Computed values

Ge2 H3 Na1 O5 in P1 / DD-RSH-CAM / computed lowest direct bandgap: 5.968 eV
Ge1 Nb2 O8 Sr1 in C2/m / HSE06 / computed lowest direct bandgap: 5.860 eV
Bi1 Ca2 K2 Sb1 in P4mm / HISS+SOC / computed lowest direct bandgap: 1.602 eV / VRH shear modulus G: 9.72 GPa / E_Hill: 24.84 GPa / elastic stiffness coefficient c11: 38.91 GPa / elastic stiffness coefficient c12: 2.93 GPa / elastic stiffness coefficient c13: 13.23 GPa
F2 O3 Sr4 in C2/m / r2SCAN / computed lowest direct bandgap: 3.826 eV
PbCd4S3Se2 in C2/m / HSE06 / computed lowest direct bandgap: 1.871 eV / mh* (harmonic average over directions): 0.375 m_0
tetragonal PbTiO3 in P4mm, +3% biaxial strain in the (110) plane / r2SCANh / computed lowest direct bandgap: 3.854 eV
Sc3In3AlN7 in R3m / LAK / computed lowest direct bandgap: 1.815 eV
Se1 Te1 Zn2 in R3m, (0001) in-plane biaxial strain of +3%, no out-of-plane cell relaxation / PBEsol / computed lowest direct bandgap: 0.444 eV; vs experimental value: unstrained ZnSe0.5Te0.5 (alloy, F-43m): band gap = 2.3 eV
anticotunnite Li2O, [100] axis strained uniaxially by +0.8% / GLLB-SC / computed lowest direct bandgap: 9.588 eV
H2 Hf1 Se1 in Pmn2_1, [100] axis strained uniaxially by +2% / r2SCAN / computed lowest direct bandgap: 0.477 eV
magnesium zinc oxide (MgZn3O4) in P-4m2, (001) in-plane biaxial strain of +3%, no out-of-plane cell relaxation / N12-SX / computed lowest direct bandgap: 2.932 eV; vs experimental value: Mg0.25Zn0.75O (alloy, wurtzite, P63mc): band gap = 3.8 eV (film, 300 K, optical absorption)
B2 N1 P1 in I-42d / HSE06 / computed lowest direct bandgap: 3.439 eV
B1 Cu1 S2 in I-42d, [110] axis strained uniaxially by +1% / SCAN / computed lowest direct bandgap: 1.931 eV; vs experimental value: unstrained B1 Cu1 S2 (I-42d): band gap = 3.61 eV (powder, UV-Vis diffuse reflectance)
Hg4 Mg1 Se4 Te1 in I-4m2 / HSE06 / computed lowest direct bandgap: 0.230 eV
lithium yttrium palladium silicide (LiYPdSi) in F-43m / MS2 / computed lowest direct bandgap: 1.011 eV
potassium rhodium telluride (KRhTe2) in P-3m1 / GW (G0W0@r2SCAN) / computed lowest direct bandgap: 1.466 eV